Calculated properties

Within DFT (LDA), CdBeNCl (space group P3m1) is found to have a hole mass (harmonic mean over directions) of 0.460 m_e.
AgNO3 (space group R3m) was studied in DFT-PBE (remark: doubtful), where its hole mass (harmonic mean over directions) equals 2.394 m_e.
zinc silicon nitride (ZnSiN₂) (space group P3m1) (+2% uniaxial strain along [0001]) was studied in DFT-PBE, where its mean electron mass equals 0.20 m_e.
Mg₂B (space group P4₂/mnm) was studied in PET-MAD-S 1.6 (machine-learned potential), where its shear modulus (Hill average) equals 31.47 GPa and its Young's modulus (Hill average) equals 80.00 GPa.
ordered Mg₀.₅Cd₀.₅S₀.₂₅Se₀.₂₅Te₀.₅ (space group Pmm2) was studied in HSE06@PBE, where its calculated band gap equals 1.87 eV.
antimony telluride (Sb₂Te₃) (space group Pnma) was studied in PBE+D3(BJ), where its calculated band gap equals 0.34 eV. In experiments on Sb2Te3 (R-3m), the band gap is 0.28 eV.
Within DFT-PBE, C₃Si₅ (space group P3m1) is found to have a density of 3.067 g/cm³, a mean distance to the nearest neighbour of 1.972 Å, a lattice constant a of 2.761 Å, a lattice constant c of 14.47 Å and a mean distance from the C site to its 4 nearest neighbours of 1.755 Å.
ordered Na₀.₅Li₀.₅NbO₃ (space group R3) (+3.6% biaxial strain in the (0001) plane) was studied in mBJ, where its calculated band gap equals 3.72 eV.
CSiO₄ (space group I4̄) was studied in DFT-PBE, where its static permittivity equals 5.0.
Within Stillinger-Weber (force field), ordered Cd₀.₇₅Zn₀.₂₅Se₀.₅Te₀.₅ (space group P3m1) (-4.5% uniaxial strain along [0001]) (remark: without LO-TO splitting) is found to have a top optical phonon of 299 cm-1.
Within DFT-PBE, ringwoodite (magnesium orthosilicate) (remark: without LO-TO splitting) is found to have a top optical phonon of 794 cm-1. Experiment gives it a highest zone-centre phonon of 837 cm⁻¹ (spinel, powder, micro-Raman).
Zn₂PI (space group R3m) (at 0.5 GPa) was studied in PET-MAD-S 1.6+D3(BJ) (machine-learned potential), where its volume equals 24.7 Å³/atom.
Within MACE-MPA-0 (machine-learned potential), ordered Sn₀.₇₅Si₀.₂₅O₂ (space group R3̄) is found to have a shear modulus (Hill average) of 113.6 GPa, a Young's modulus (Hill average) of 293.1 GPa, an elastic constant C11 of 417.9 GPa, an elastic constant C12 of 174.2 GPa, an elastic constant C13 of 119.1 GPa and an elastic constant C33 of 440.4 GPa.
Within PBEsol0, Y₃ScO₆ (space group R3) (on the lattice of ScIn3O6) is found to have a calculated smallest direct gap of 7.370 eV.
Within WC, β-silicon nitride (+2.4% biaxial strain in the (0001) plane) is found to have a calculated smallest direct gap of 4.317 eV. In experiments on unstrained Si3N4 (γ, spinel, Fd-3m), the band gap is 5.05 eV.
Within GFN1-xTB (tight binding), boron nitride (BN) (space group P6̄m2) (at 0.5 GPa) is found to have a lowest optical phonon at the zone centre (negative if imaginary) of 15.52 cm⁻¹.
A sheet of chromium tribromide (CrBr₃) was studied in DFT-PBE, where its electron affinity equals 4.48 eV.
Within DFT-PBE, GeHfO4 (space group F-43m) is found to have a bulk modulus of 97 GPa. In the lab, GeHfO4 (I41/a) shows a bulk modulus of 242 GPa (high-pressure angle-dispersive powder X-ray diffraction).
ordered PbS₀.₈Se₀.₂ (space group C2/m) (-1.5% biaxial strain in the (001) plane) was studied in DFT (LDA), where its energy relative to the unstrained cell equals 4.031 meV/atom and its mean in-plane stress, positive in tension equals -1.718 GPa.
Within DFT-PBE, L11 CuNi is found to have a mean Fermi velocity of 3.525 10⁵ m/s.
Within DFT-PBE, anti-K2NiF4-type Sr₄Sb₂O is found to have a lowest optical phonon at the zone centre (negative if imaginary) of -45.32 cm⁻¹.
strontium zirconate (SrZrO₃) (space group Pm3̄m) (on the lattice of BaZrO3) was studied in DFT-PBE, where its mean distance to the nearest neighbour equals 2.293 Å and its mean distance from the Sr site to its 12 nearest neighbours equals 2.995 Å.
Within DFT (LDA), ordered GaTe₀.₂₅Se₀.₂₅S₀.₅ (space group P3m1) is found to have a hole mass (harmonic mean over directions) of 0.233 m_e, a shear modulus (Hill average) of 19.30 GPa, a Young's modulus (Hill average) of 48.55 GPa, an elastic constant C11 of 103.2 GPa, an elastic constant C12 of 28.93 GPa and an elastic constant C13 of 13.51 GPa.
beta-BiI (space group C2/m) (started as C2/m (form 1)) was studied in PBE+D3(BJ), where its lattice constant a equals 14.56 Å, its lattice constant b equals 4.373 Å, its lattice constant c equals 10.48 Å, its density equals 7.072 g/cm³, its mean distance to the nearest neighbour equals 3.088 Å and its β of the conventional cell equals 109.0 °. Experimentally, it has a = 14.251, b = 4.43, c = 19.976 Å (single crystal, 300 K, single-crystal X-ray diffraction, on the paper's own axes).
Within SevenNet-0 (machine-learned potential), cubic cobalt monogermanide (at 15 GPa) is found to have a lowest optical phonon at the zone centre (negative if imaginary) of 120.8 cm⁻¹.
Within DFT (r2SCAN), Co3Ni4Cu3 (space group P3m1) (+1% biaxial strain in the (0001) plane) is found to have a net moment of 0.79 μB/atom.
AgLi₅O₂S (space group P4/mmm) (+0.75% uniaxial strain along [100]) was studied in DFT-PBE, where its hole mass (harmonic mean over directions) equals 1.152 m_e.
silver (Ag) (space group R3̄m) was studied in LDA (VWN), where its density of states within about 0.2 eV of the Fermi level equals 0.284 states/eV per atom and its mean Fermi velocity equals 12.98 10⁵ m/s.
beta-Ti3Au (space group Pm-3n) (+1.6% biaxial strain in the (001) plane, other dimensions held) was studied in DFT-PBEsol, where its density of states within about 0.2 eV of the Fermi level equals 1.002 states/eV per atom, its energy relative to the unstrained cell equals 7.935 meV/atom and its mean in-plane stress, positive in tension equals 5.383 GPa.
PdPtFeMn (space group Pmmm) was studied in PET-OMat-S (machine-learned potential) (remark: not the ground state), where its shear modulus (Hill average) equals 65.41 GPa, its Young's modulus (Hill average) equals 170.3 GPa, its Poisson's ratio (Hill average) equals 0.302, its longitudinal speed of sound in a polycrystal equals 4.400 km/s, its transverse speed of sound in a polycrystal equals 2.344 km/s and its elastic Debye temperature equals 320.7 K.
Hf2Nb2VC5 (space group R3m) was studied in SevenNet-l3i5 (machine-learned potential), where its energy of formation equals -0.69 eV/atom.
Within PW91+U, cubic Rh₂CuO₄ (at 3 GPa) is found to have a net moment of 0.11 μB/atom.